DFT results

formula	symmetry	expt.	functional	volume per atom [Å^3/atom]
zircon-type HoVO4	-	volume = 12.98 Å³/atom (diffraction)	r²SCAN	13.1
monoclinic Na2RhO3	C2/m, No. 12	-	r²SCAN	11.1
Na2MoO4	Fd-3m	volume = 13.50 Å³/atom (298 K, diffraction)	PBE	14.0
CsSnBrCl2	P4/mbm	-	HSEsol	34.3
monoclinic Hg3Cd7S8Cl4	Cm, No. 8	-	r2SCAN+rVV10	26.5
tetragonal FeCoPd2	I4/mmm, No. 139	-	r²SCAN	13.4
monoclinic La10Ru5Br4	C2/m, No. 12	-	r2SCAN+rVV10	30.3
triclinic Li3V2O5	P-1, No. 2	-	r²SCAN	8.4
tetragonal V4Zn2O	P4/mmm, No. 123	-	r²SCAN	13.2
rhombohedral LiLaP2Se6	R3, No. 146	-	r2SCAN+D4	26.5
KTlTe2	I-4	-	r2SCAN+rVV10	34.2
Rb2NaPbF6	Fm-3m	-	r²SCAN	17.8
NaAlS2	I4/mcm	-	r2SCAN+rVV10	19.6
tetragonal Pb2Cu(OH)4Cl2	P4mm, No. 99	volume = 14.63 Å³/atom (diffraction)	r2SCAN+rVV10	14.3
EuSiF6	R-3	-	PBE	17.0
tetragonal BaCN2	-	-	r2SCAN+rVV10	16.1
cubic Zr2TcFe	Fm-3m, No. 225	-	r²SCAN	17.2
cubic LaBe2H7	Pa-3, No. 205	-	r²SCAN	9.3
CaCuGe2O6	C2/c	CaCuGe2O6 (P21/c): volume = 11.74 Å³/atom (250 K, diffraction)	r²SCAN	11.9
tetragonal K2LiCuS2	P-4m2, No. 115	-	r²SCAN	20.7
cubic PoO2	Fm-3m, No. 225	volume = 14.93 Å³/atom (diffraction)	r2SCAN+rVV10	13.4
RhPS	Pmn21	-	PBE	15.7
trigonal LiSr2F4	P-3m1, No. 164	-	r²SCAN	17.6
cubic Ba3Ru4As4	I-43m, No. 217	-	PBE	22.2
orthorhombic HoOsB2	Pnma, No. 62	-	PBE	12.4
PbMgF6	Fm-3m	PbMgF6 (R-3): volume = 13.88 Å³/atom (diffraction)	r²SCAN	16.5
orthorhombic Cs2MgMn4Sb4	Amm2, No. 38	-	r²SCAN	31.2
orthorhombic K2Ni3Te4	Fmmm, No. 69	-	PBE	28.9
monoclinic Cd3V2O8	C2/m, No. 12	-	r²SCAN	13.0
BaNiF5	Immm	-	r2SCAN+U	13.4
orthorhombic ScRuSi	Pnma, No. 62	-	r²SCAN	15.9
BaSn(BO3)2	R-3c	-	r²SCAN	12.9